{"compound": "TiCoSi", "space_group": "P4/nmm, tetragonal", "system": "at 15 GPa", "method": "r²SCAN", "mean atomic volume [Å3/atom]": 12.2}
{"compound": "ScAlN2", "space_group": "R-3m", "system": "+2% biaxial strain in the (0001) plane", "method": "r2SCAN-L", "mean atomic volume [Å3/atom]": 10.1}
{"compound": "MgCN2", "space_group": "R-3m", "system": "-0.8% uniaxial strain along [11-20]", "method": "r²SCAN", "mean atomic volume [Å3/atom]": 10.8}
{"compound": "KNbO3", "space_group": "Amm2", "method": "r²SCAN", "mean atomic volume [Å3/atom]": 13.0, "experiment": "volume = 12.94 Å³/atom (diffraction)"}
{"compound": "NbW2S4Te2", "space_group": "Cm, monoclinic", "method": "BEEF-vdW", "mean atomic volume [Å3/atom]": 22.2}
{"compound": "ordered Mg0.5Hg0.5Se", "space_group": "I-42d, tetragonal", "method": "PET-OMat-S (machine-learned potential)", "mean atomic volume [Å3/atom]": 28.8}
{"compound": "Nb4Mo", "space_group": "I4/m, tetragonal", "system": "-1% biaxial strain in the (001) plane", "method": "GGA-PBEsol", "mean atomic volume [Å3/atom]": 16.9}
{"compound": "full-Heusler MnCo2Sn", "system": "+1.5% biaxial strain in the (001) plane", "method": "HSE", "remark": "doubtful", "mean atomic volume [Å3/atom]": 15.2, "experiment": "unstrained MnCo2Sn (Fm-3m): volume = 13.57 Å³/atom (diffraction)"}
{"compound": "InGaAl2N4", "space_group": "C2/m, monoclinic", "system": "at 8 GPa", "method": "MACE-MPA-0 (machine-learned potential)", "mean atomic volume [Å3/atom]": 9.7}
{"compound": "InAl2Sb3", "space_group": "Imm2, orthorhombic", "method": "r2SCAN+D3(BJ)", "mean atomic volume [Å3/atom]": 30.7}
{"compound": "HfV2", "space_group": "I4/mmm, tetragonal", "method": "SevenNet-l3i5 (machine-learned potential)", "mean atomic volume [Å3/atom]": 16.4, "experiment": "HfV2 (Fd-3m): volume = 16.80 Å³/atom (diffraction)"}
{"compound": "ordered Sc0.5In0.5N", "space_group": "R-3m, rhombohedral", "system": "+2.4% biaxial strain in the (0001) plane", "method": "optB86b-vdW", "mean atomic volume [Å3/atom]": 12.5}